According to rev-vdW-DF2, Au2N2C2SO in Pm (with the lattice vectors of Ag2N2C2SO) (remark: doubtful) has a hole effective mass (harmonic mean over directions) of 1.416 m₀. According to LAK, BiCrCl6 in C2 has an electron band mass of 2.15 m₀. At the PBEsol level, FeGa3 in P42/mnm (+2.25% [100]/[001] shear strain) shows a calculated band gap of 0.36 eV. According to AM05, Ba2AuAg3Ge4 in P-4m2 has a DOS near EF (about ±0.2 eV) of 0.483 states/eV per atom. At the r2SCAN+rVV10 level, H5NCl2 in Imm2 (+1.8% [010]/[001] shear strain) shows an electron band mass of 0.46 m₀. At the HSE06+D3 level, Xe in Fmmm shows a calculated band gap of 7.31 eV. As measured, Xe (solid, Fm-3m) has a band gap of 9.32 eV (4.2 K, exciton absorption series limit). At the HSE06 level, YCu4Ga in Cmmm shows a calculated band gap of 0.00 eV. According to PBEsol, V5CuOs4 in P4/mmm (remark: without LO-TO splitting) has a highest optical phonon frequency at Γ of 288 cm^-1. According to mBEEF, TaRu7 in Fm-3m has a V/N of 13.7 Å³ per atom. At the HSE06+D3(BJ) level, Sc4Sb2Se9 in Cm shows a calculated band gap of 1.38 eV. According to PBEsol, V5NiSi2 in P-4m2 has a second-order elastic constant C33 of 421.6 GPa, a second-order elastic constant C44 of 81.40 GPa, a ν (Hill average) of 0.319, a longitudinal wave velocity of the polycrystalline aggregate of 7.216 km s⁻¹, a transverse acoustic velocity vT in polycrystalline form of 3.719 km s⁻¹ and an elastic-constant Debye temperature TD of 538.3 K. At the vdW-DF level, HfCoGa2 in Cmcm ((100) in-plane biaxial strain of +2%, no out-of-plane cell relaxation) shows a DOS near EF (about ±0.2 eV) of 0.450 states/eV per atom. According to PET-MAD-S 1.6+D3(BJ) (machine-learned potential), Fr4AuBr3 in Cmmm (remark: doubtful: it relaxed to a cell whose proportions differ from the given one's by over 8%) has a bulk modulus B0 of 13 GPa. At the LDA level, SnV2S5Te in P3m1 ((0001) in-plane biaxial strain of +1.5%, no out-of-plane cell relaxation) shows a DOS near EF (about ±0.2 eV) of 0.626 states/eV per atom, a spin polarisation in the vicinity of the Fermi level of -37.84 % and a maximum spin magnetic moment on a single atom of 0.524 Bohr magnetons. At the HSE06 level, Al6PAs2Sb3 in Cm shows a calculated band gap of 1.37 eV. According to r²SCAN, C40 CrSi2 (-1% strain applied along the [11-20] axis) has an E(ε) − E(0) of 1.562 meV per atom and an applied uniaxial stress (σ > 0 for tension) of -4.365 GPa. At the r2SCAN+SOC level, W2B in I4/mcm (+3.6% [001]/[100] shear strain) shows a DOS near EF (about ±0.2 eV) of 0.502 states/eV per atom. At the r²SCAN level, E-phase TiNiSi shows a V/N of 13.0 Å³ per atom. In experiments on it, the volume is 13.19 Å³/atom (diffraction). At the r²SCAN level, MgSn3 in Pm-3m shows a DOS near EF (about ±0.2 eV) of 0.410 states/eV per atom. According to r²SCAN, CuPN2 in I-42d (-0.8% strain applied along the [001] axis) has a V/N of 9.5 Å³ per atom. According to PBEsol, Fe7Ni in Cmmm ((001) biaxial strain, ε = +2.4%) has a DOS near EF (about ±0.2 eV) of 1.012 states/eV per atom, a spin polarisation in the vicinity of the Fermi level of 14.44 %, a maximum spin magnetic moment on a single atom of 2.438 Bohr magnetons and an average in-plane stress (tensile positive) of 7.797 GPa. At the vdW-DF-cx level, C5H7N11O6 in P-1 (at 2 GPa) shows a calculated band gap of 1.74 eV. According to LDA, TaRuCoGa in F-43m (+2% biaxial strain in the (111) plane, other dimensions held) has a magnetic moment per atom of 0.21 μB per atom. At the OFR2 level, TiIn7 in Fm-3m shows a DOS near EF (about ±0.2 eV) of 0.689 states/eV per atom.